Calculated properties

Within DSH, F10GeIn2Pb in C2 is found to have a calculated band-gap energy of 6.50 eV. AgInSe2 in P-421m was studied in GGA-PBEsol, where its modulus of rigidity (Hill average) equals 13.45 GPa, its VRH Young's modulus equals 37.30 GPa, its C11 equals 71.12 GPa, its C12 equals 49.56 GPa, its C13 equals 42.26 GPa and its C33 equals 84.82 GPa. AuCClSe in Cmcm (-1% (010) biaxial strain) was studied in TASK, where its calculated minimum direct band gap equals 2.877 eV. Mg3N4PbSr in P-1 (ordered, space group P1, 27% unlike pairs) was studied in HSE, where its volume per atom equals 14.5 Å3/atom. N5TiV2Zr2 in R3m (-1.5% [0001] uniaxial strain) was studied in r²SCAN, where its volume per atom equals 10.2 Å3/atom. Li7Ni3 in C2/m was studied in r²SCAN, where its DOS near EF (about ±0.2 eV) equals 0.504 states/eV per atom. Within HSE, AgAlCd2Se4 in Amm2 (remark: doubtful: it includes the strain energy of another functional's geometry) is found to have an energy difference ΔE with respect to the I-42m ordered configuration of 94.16 meV per atom. Co2Fe4GeSi in P-4m2 ([001]–[100] shear strain: +4.5%) was studied in PBEsol+DMFT, where its long-time d-shell moment in the paramagnet (maximum over sites) equals 2.480 Bohr magnetons and its largest instantaneous d-shell magnetic moment equals 2.700 Bohr magnetons. MnN in I4/mmm (+2% (100) biaxial strain, out-of-plane dimension fixed) was studied in mBEEF, where its net magnetic moment μ equals 0.00 Bohr magnetons per atom. Within GGA-PBEsol, D019 Fe3Ga in P63/mmc (+1.5% biaxial strain in the (0001) plane) is found to have a DOS near EF (about ±0.2 eV) of 0.710 states/eV per atom, a spin polarisation near the Fermi level of -3.54 %, a highest spin magnetic moment among all atomic sites of 2.172 Bohr magnetons, a MAE (positive for easy axis) of -0.166 meV per atom, a magneto-crystalline anisotropy energy (MAE) per volume (positive values favour an easy axis) of -2.249 MJ/m³ and a μ_orb of the most magnetic element of 0.051 Bohr magnetons. As measured, unstrained Fe3Ga (Fm-3m) has an ordered moment of 2.18 μB (for Fe, 298 K, site D). Ir2NiW3 in P4/mmm was studied in r²SCAN, where its formation enthalpy equals -0.13 eV atom⁻¹. Within GGA-PBEsol, HgPb5S6 in C2/m (-1.6% (001) biaxial strain) is found to have a CBM effective mass of 0.20 m0. Within MACE-MPA-0 (machine-learned potential), O3SrV in P21/m (remark: doubtful: it relaxed to a cell whose proportions differ from the given one's by over 8%) is found to have a modulus of rigidity (Hill average) of 29.51 GPa, a VRH Young's modulus of 77.23 GPa, a VRH Poisson's ratio of 0.309, a longitudinal wave velocity of the polycrystalline aggregate of 5.344 km s⁻¹, a transverse acoustic velocity vT in polycrystalline form of 2.812 km s⁻¹ and a θD from elastic constants of 366.9 K. Experimentally, O3SrV (Pm-3m) has a shear modulus of 90 GPa and a Young's modulus of 224 GPa. Within r²SCAN, AgS3SnTl in Cmcm (+1.6% (001) biaxial strain) (remark: doubtful) is found to have an imaginary part of the refractive index at 589 nm of 0.546. Within HSE, C2NSi3W6 in P2 (+1% (001) biaxial strain) is found to have a volume per atom of 13.0 Å3/atom. Within DFT-LDA, C4Mo2SiTi in P3m1 is found to have a DOS near EF (about ±0.2 eV) of 0.522 states/eV per atom. Co7Zr in P-6m2 was studied in GGA-PBEsol, where its formation enthalpy equals 0.01 eV atom⁻¹. ScIr2Cd in Fm-3m was studied in r²SCAN, where its density equals 13.53 g/cm3, its nearest-neighbor distance averaged over all atoms equals 2.785 Å, its cell parameter a equals 6.431 Å and its average nearest-neighbor distance at the 8-coordinate Cd site equals 2.785 Å. BiH3 in Ama2 was studied in rev-vdW-DF2 (remark: doubtful), where its volume per atom equals 18.2 Å3/atom. Within GGA-PBEsol, Al2Cu4GaInS8 in Amm2 is found to have a volume per atom of 18.7 Å3/atom. CoTi2Se4 in C2/m was studied in optB88-vdW, where its DOS near EF (about ±0.2 eV) equals 0.601 states/eV per atom, its spin polarisation near the Fermi level equals -16.28 % and its highest spin magnetic moment among all atomic sites equals 0.440 Bohr magnetons. Co3Ge2Si2Zr in Pm was studied in GGA-PBEsol, where its cell parameter a equals 4.826 Å, its b-axis lattice constant equals 3.753 Å, its cell length c equals 5.993 Å, its density equals 7.250 g/cm3, its nearest-neighbor distance averaged over all atoms equals 2.363 Å and its β (conventional cell) equals 97.90 deg. Nb8Ru in I4/mmm (+1% uniaxial strain along [100], other dimensions held) was studied in r²SCAN, where its nearest-neighbor distance averaged over all atoms equals 2.803 Å, its shortest Nb–neighbor distance in the first coordination shell equals 2.789 Å and its largest Nb–ligand distance in the first coordination shell equals 3.337 Å. PtS in Fm-3m was studied in SOGGA, where its DOS near EF (about ±0.2 eV) equals 0.459 states/eV per atom, its mean Fermi velocity ⟨vF⟩ equals 10.90 10⁵ m/s and its total energy with respect to the P42/mmc structure equals 376.8 meV per atom.